First-principles data

Calculations on CuAu-ordered In₀.₅Ga₀.₅Sb with PBEsol yield a B0 of 46 GPa. Calculations on AgAuTa₂ (Pmmm) with MACE-MPA-0 (machine-learned potential) yield a B0 of 183 GPa. Calculations on ZrMg₄Sr (P6̄m2) with SevenNet-l3i5 (machine-learned potential) yield a B0 of 36 GPa. Calculations on Ni4GeSi3 (Pm) with PET-OMat-S (machine-learned potential) yield a B0 of 156 GPa. With PET-OMat-S (machine-learned potential), we obtain for BiCuCoSn (P3m1) a B0 of 81 GPa. Calculations on FeCrB (Fmmm) with PET-OMat-S (machine-learned potential) yield a B0 of 223 GPa. With PET-OMat-S (machine-learned potential), we obtain for GaB₃N₂P₂ (P3m1) a B0 of 174 GPa. Measurements on MgO (Fm-3m) find a bulk modulus of 160 GPa (cubic). Calculations on MgO with TPSS yield a B0 of 158 GPa. As measured, unstrained GaAs (cubic, F-43m) has a bulk modulus of 75 GPa. Calculations on GaAs (Pa3̄) (same cell size and shape as InAs) with PET-OMAD-S (machine-learned potential) yield a B0 of 22 GPa. Calculations on Ta₃TiO₈ (P4/mmm) with MACE-MPA-0 (machine-learned potential) yield a B0 of 266 GPa. With MACE-MPA-0 (machine-learned potential), we obtain for Y₂Mg₃P₄ (P4̄3m) a B0 of 60 GPa. In the lab, Mn (I-43m) shows a bulk modulus of 131 GPa (powder, X-ray diffraction in a diamond anvil cell to 42 GPa). Calculations on Mn (Fm-3m) with PBEsol yield a B0 of 311 GPa. Calculations on ordered OsGe₀.₂₅Si₀.₇₅ (R3) with SevenNet-l3i5 (machine-learned potential) yield a B0 of 163 GPa. Experiment gives GaAgO2 (R-3m) a bulk modulus of 169 GPa (3-layer polytype, powder, synchrotron XRD to 9.7 GPa). With PET-MAD-S 1.6 (machine-learned potential), we obtain for alpha-GaAgO₂ (R3̄m) a B0 of 150 GPa. Calculations on zincblende Si₀.₅Ge₀.₅ with optB88-vdW yield a B0 of 71 GPa. With SevenNet-l3i5 (machine-learned potential), we obtain for RuTiNb₂O₈ (P2/m) a B0 of 216 GPa. Calculations on Cd₂BaSb₂ (P3̄m1) with PBEsol yield a B0 of 43 GPa. In experiments on CdSe (P63mc), the bulk modulus is 55 GPa. Calculations on wurtzite CdSe with PBE+D3 yield a B0 of 51 GPa. With rev-vdW-DF2, we obtain for CaCl2 (R-3m) a B0 of 19 GPa. Calculations on InGaNSb (P3m1) with PET-OMat-S (machine-learned potential) yield a B0 of 63 GPa. With PBE, we obtain for In₂RhLi (Fm3̄m) a B0 of 90 GPa. Calculations on InBSb₂ (P4̄m2) with PET-OMat-S (machine-learned potential) yield a B0 of 55 GPa. Calculations on NbSSe (R3m) with optB88-vdW yield a B0 of 48 GPa. With PBEsol, we obtain for Mg3ZnO4 (P4/mmm) a B0 of 164 GPa.